{"compound": "In2Ga2AlSb5", "space_group": "Imm2, orthorhombic", "method": "HSE06 hybrid DFT", "calculated band-gap energy [eV]": 0.74}
{"compound": "ZnTl2SnP4", "space_group": "I-42m, tetragonal", "method": "MACE-MPA-0 (machine-learned potential)", "average volume per atom [Å³/atom]": 25.4}
{"compound": "ordered Cd0.2Zn0.8Te", "space_group": "P3m1, trigonal", "method": "PET-OMat-S (machine-learned potential)", "heat of formation [eV per atom]": -0.46}
{"compound": "BaMgO2", "space_group": "P4/nmm, tetragonal", "method": "r2SCAN meta-GGA", "remark": "doubtful", "directional harmonic mean hole mass ⟨1/m_h*⟩⁻¹ [mₑ]": 1.546}
{"compound": "Nb8Ag", "space_group": "I4/mmm, tetragonal", "system": "-1% biaxial strain in the (001) plane", "method": "DFT (PBEsol)", "remark": "without LO-TO splitting", "top zone-centre optical mode [cm^-1]": 232}
{"compound": "SrPbO3", "space_group": "R-3", "method": "AK13", "average high-frequency dielectric constant": 4.087, "directionally averaged long-wavelength refractive index": 2.022, "n_e − n_o": -0.209}
{"compound": "In3GaP3As", "space_group": "Cm, monoclinic", "system": "+2.4% biaxial strain in the (001) plane, other dimensions held", "method": "DFT (PBEsol)", "strain energy E_s [meV atom⁻¹]": 12.99, "average in-plane stress (tensile positive) [GPa]": 3.328}
{"compound": "BSe", "space_group": "R-3m", "method": "PBEsol on HSE06 bands + SOC", "electron mobility averaged over all directions at 300 K [cm² V⁻¹ s⁻¹]": 472.8, "electron mobility in the ab plane at 300 K [cm² V⁻¹ s⁻¹]": 514.8, "electron mobility along the c axis at 300 K [cm² V⁻¹ s⁻¹]": 388.8, "directionally averaged electron mobility in the plane of the applied strain at T = 300 K [cm² V⁻¹ s⁻¹]": 514.8, "cross-plane electron mobility (normal to the strained plane, 300 K) [cm² V⁻¹ s⁻¹]": 388.8, "hole mobility perpendicular to the c axis at 300 K [cm² V⁻¹ s⁻¹]": 189.0}
{"compound": "magnesium aluminate spinel", "system": "-4.5% uniaxial strain along [111]", "experiment": "unstrained MgAl2O4 (Fd-3m): volume = 9.42 Å³/atom (diffraction)", "method": "DFT (PBEsol)", "average volume per atom [Å³/atom]": 9.3}
{"compound": "CaAg2In", "space_group": "Fm-3m, cubic", "method": "r2SCAN+SOC", "density of electronic states g(E) within roughly 0.2 eV on either side of the Fermi level [states/eV per atom]": 0.411, "average v_F [10⁵ m/s]": 8.181}
{"compound": "HfZr5N6", "space_group": "P4/mmm, tetragonal", "method": "DFT-LDA", "average volume per atom [Å³/atom]": 11.5}
{"compound": "L12 PtPd3", "system": "-3% biaxial strain in the (001) plane", "method": "EAM (force field)", "remark": "without LO-TO splitting", "top zone-centre optical mode [cm^-1]": 222}
{"compound": "InGa7Se6S2", "space_group": "P3m1, trigonal", "system": "+1% uniaxial strain along [11-20]", "method": "MACE-MPA-0+D3(BJ) (machine-learned potential)", "strain energy E_s [meV atom⁻¹]": 0.548, "σ (uniaxial, tension positive) [GPa]": 0.706}
{"compound": "In3Al3P2Sb4", "space_group": "P3m1", "system": "at 3 GPa", "method": "optB88-vdW", "average volume per atom [Å³/atom]": 28.2}
{"compound": "CaAgP", "space_group": "P6_3/mmc, hexagonal", "experiment": "CaAgP (P-62m): volume = 19.93 Å³/atom (diffraction)", "method": "DFT (PBEsol)", "average volume per atom [Å³/atom]": 20.2}
{"compound": "Y2PdCuAl4", "space_group": "Amm2, orthorhombic", "method": "PET-MAD-S 1.6 (machine-learned potential)", "bulk modulus K [GPa]": 84}